1. cubic BaSr₃ intermetallic [Fm3̄m]: PET-OMAD-S (machine-learned potential) average volume per atom 52.9 Å3/atom
2. orthorhombic VGeO₄ [Cmmm]: MACE-MPA-0 (machine-learned potential) average volume per atom 10.1 Å3/atom
3. InGaN2 [Cm]: MACE-MPA-0 (machine-learned potential) average volume per atom 13.8 Å3/atom
4. FePdNi [Imm2]: EAM (force field) average volume per atom 12.6 Å3/atom
5. NiRuSi4 [P4/mmm]: PBE average volume per atom 14.3 Å3/atom
6. stishovite (SiO2) [P42/mnm]: rigid-ion Morse (force field) average volume per atom 8.4 Å3/atom; vs expt.: volume 7.75 Å³/atom (diffraction)
7. Ag3SnP7 [P21/m]: PBEsol average volume per atom 19.5 Å3/atom; vs expt.: volume 19.82 Å³/atom (diffraction)
8. beta-Ge₃N₄: PBEsol average volume per atom 12.4 Å3/atom
9. ZnHg2S2Se [P3m1]: PBE average volume per atom 25.8 Å3/atom
10. trigonal Tl₂CO [P3m1]: MACE-MPA-0 (machine-learned potential) average volume per atom 18.8 Å3/atom
11. monoclinic Cu₂Zn intermetallic [C2/m]: PET-MAD-S 1.6 (machine-learned potential) average volume per atom 12.2 Å3/atom
12. rhombohedral gallium aluminum oxide (GaAlO₃) [R32]: PBE average volume per atom 9.4 Å3/atom
13. orthorhombic gallium indium antimonide (GaIn₄Sb₅) [Imm2]: r2SCAN average volume per atom 33.9 Å3/atom
14. orthorhombic SnGeO₄ [Cmmm]: SevenNet-l3i5+D3(BJ) (machine-learned potential) average volume per atom 11.0 Å3/atom
15. rhombohedral magnesium zinc telluride (MgZnTe₂) [R3m]: PBEsol average volume per atom 30.6 Å3/atom
16. monoclinic LaCN₂Cl [P2₁/m]: PBEsol average volume per atom 15.5 Å3/atom; vs expt.: volume 15.92 Å³/atom (diffraction)
17. orthorhombic hafnium aluminum carbide (Hf₃AlC) [Cmcm]: PBEsol average volume per atom 17.0 Å3/atom
18. HgMg2Se3 [Imm2]: MACE-MPA-0 (machine-learned potential) average volume per atom 28.4 Å3/atom
19. Cs3Cd2PbF9 [P-3m1]: r2SCAN average volume per atom 19.4 Å3/atom
20. diamond-cubic Ge: PET-OMat-S (machine-learned potential) average volume per atom 24.0 Å3/atom; vs expt.: volume 22.63 Å³/atom (diffraction)
21. rhombohedral BiSbRuFeO₆ [R3]: MACE-MPA-0 (machine-learned potential) average volume per atom 13.0 Å3/atom
22. tetragonal Zr₂Fe intermetallic [I4/mcm]: MACE-MPA-0 (machine-learned potential) average volume per atom 18.5 Å3/atom; vs expt.: volume 19.01 Å³/atom (diffraction)
23. FeB-type YNi: r2SCAN average volume per atom 20.0 Å3/atom; vs expt.: volume 20.34 Å³/atom (diffraction)
24. tetragonal La₂Ni₂In intermetallic [P4/mbm]: r2SCAN average volume per atom 22.5 Å3/atom
25. orthorhombic nickel indium antimonide (Ni₂InSb) [Pmn2₁]: PBEsol average volume per atom 16.1 Å3/atom
26. rhombohedral Al₂PAs [R3m]: PBEsol average volume per atom 21.7 Å3/atom
27. tetragonal hafnium tin oxide (HfSn₃O₈) [I4̄2m]: MACE-MPA-0+D3(BJ) (machine-learned potential) average volume per atom 11.5 Å3/atom
28. PdSeS [P21/c]: PBEsol average volume per atom 20.1 Å3/atom
29. cubic lanthanum oxide (LaO) [F4̄3m]: MACE-MPA-0 (machine-learned potential) average volume per atom 21.7 Å3/atom
30. orthorhombic Sn₃GeO₈ [Immm]: rigid-ion Morse (force field) average volume per atom 11.3 Å3/atom
31. AgCuZn2 [P4/mmm]: PBE average volume per atom 14.6 Å3/atom
32. SnSi5 [Cm]: PET-OMAD-S (machine-learned potential) average volume per atom 22.0 Å3/atom